First-principles data

At the VASP (PBEsol) level, mercury-doped AlAs containing 50 mol% GaAs, with a dopant concentration of 10^20.1 cm⁻³, grown at 900 °C and anion share 0.75 shows a log10 of the hole concentration in cm⁻³ of 20.10 and a supersaturation expressed as a chemical potential difference of 0.501 eV.
At the r²SCAN level, N4 Ti3 in P6<sub>3</sub>/m, hexagonal shows a volume per atom of 11.9 Å^3/atom.
At the r²SCAN level, rocksalt ZrAs shows an E<sub>f</sub> of -1.27 eV atom⁻¹.
At the VASP (PBEsol with hybrid band edges) level, GaP incorporating 20% GaAs and 10^19.2 mercury atoms per cm³, grown at 900 °C with anion share 0 under a hydrogen pressure of 10^−1.5 bar and subsequently heat-treated at 375 °C (remark: in holes, at the solubility limit) shows a log10 of the doping limit in cm⁻³ of 16.48.
According to r2SCAN+rVV10, C2 K1 in P6<sub>3</sub>/mmc, hexagonal has a mass per unit volume of 1.48 g/cm³, a decomposition energy ΔE<sub>d</sub> (compound minus competing phases) of 7 meV/atom, an E<sub>coh</sub> of 5.47 eV atom⁻¹ and a density of states at the Fermi energy of 0.39 per eV per atom.
According to our DFT code (r2SCAN, Freysoldt), fourfold vacancy beside Ti in HfO2 at Δμ(O) = −3 eV has a structural relaxation energy associated with the first electron of 1.07 eV and a photoionization energy of the first trapped electron of 3.11 eV.
According to r²SCAN, YPtAs in P63/mmc has a magnetization M of 0.00 μB/atom.
According to DD-r2SCANH with spin-orbit coupling, Ba1 Cl4 Ge1 in P2<sub>1</sub>, monoclinic has a DD-r2SCANH minimum direct gap minus fundamental gap of 0.11 eV.
At the GGA-PBE level, Cu2 Na1 Se2 in I4/mmm, tetragonal shows a magnetization M of 0.00 μB/atom.
At the r2SCAN+rVV10 level, Al1 As4 Ga3 in P6<sub>3</sub>mc, hexagonal shows a magnetization M of 0.00 μB/atom.
At the GGA-PBE level, a (211) slab of Ac1 Te1 in Pm-3m, cubic shows a specific surface energy of 0.60 J m⁻².
At the r²SCAN level, Ga3AlO6 in Cm shows a theoretical E<sub>gap</sub> of 3.40 eV. Measurements on Al0.5Ga1.5O3 (alloy, monoclinic beta, C2/m) find a band gap of 5.15 eV (film, XPS energy loss onset).
According to r²SCAN, a (11-21) slab of Au1 Ca1 Si1 in P-6m2, hexagonal has a specific surface energy of 0.93 J m⁻².
According to VASP (PBE+U), the Ca–O complex in 10-nm-thick Al<sub>5</sub>Ga<sub>14</sub>In<sub>17</sub>N<sub>36</sub> has a trap level above the valence band edge of 0.1573 eV and a decimal logarithm of the non-radiative Shockley–Read–Hall lifetime of -4.81 s.
At the r²SCAN level, a (105) slab of N2 Sb1 Th2 in I4/mmm, tetragonal shows a specific surface energy of 1.01 J m⁻².
According to r²SCAN, Br1 Ca2 H3 in P-3m1, trigonal has a mass per unit volume of 3.01 g/cm³, a decomposition energy ΔE<sub>d</sub> (compound minus competing phases) of 14 meV/atom and an E<sub>coh</sub> of 3.17 eV atom⁻¹.